[PBEsol] Li₃AlH₆ (R3̄), +1% [0001] uniaxial strain: average electron effective mass = 0.62 mₑ
[PBE] MgZrTa2O8 (Cm): average electron effective mass = 1.44 mₑ
[PBEsol] Y₂ScInN₄ (I4̄m2): average electron effective mass = 0.29 mₑ
[rev-vdW-DF2] rutile (TiO₂), [001], [100] shear strain component = +1.5% (remark: doubtful: the cell may not be fully relaxed): average electron effective mass = 0.85 mₑ; vs observed: unstrained TiO2 (anatase, I41/amd): electron mass 1 m_e (approximate)
[PBE] ZnHfF6 (Fm-3m): average electron effective mass = 0.59 mₑ
[r2SCAN+rVV10] cubic ZrO₂: average electron effective mass = 0.84 mₑ
[LAK] Sr₂TiSnO₆ (Fm3̄m), lattice fixed to that of Ba₂TiSnO₆ (remark: doubtful): average electron effective mass = 3.63 mₑ
[PBE] InAlO₃ (Cc), uniaxial ε_[010] = +3%, ε_⊥ = 0: average electron effective mass = 0.38 mₑ
[PBEsol] NaLiS2 (P3m1), -1.5% biaxial strain in the (0001) plane: average electron effective mass = 0.45 mₑ
[PBE] FeSi-type RuSi (P2₁3) (remark: doubtful: the gap is so narrow that the bands may be inverted): average electron effective mass = 1.00 mₑ
[GLLB-SC] gamma-InSe (R3m): average electron effective mass = 0.10 mₑ; vs observed: electron mass 0.138 m_e (gamma polytype, rhombohedral, in the basal plane, cyclotron mass measurement)
[rev-vdW-DF2] Pb2BiTaO6 (Pmm2): average electron effective mass = 0.54 mₑ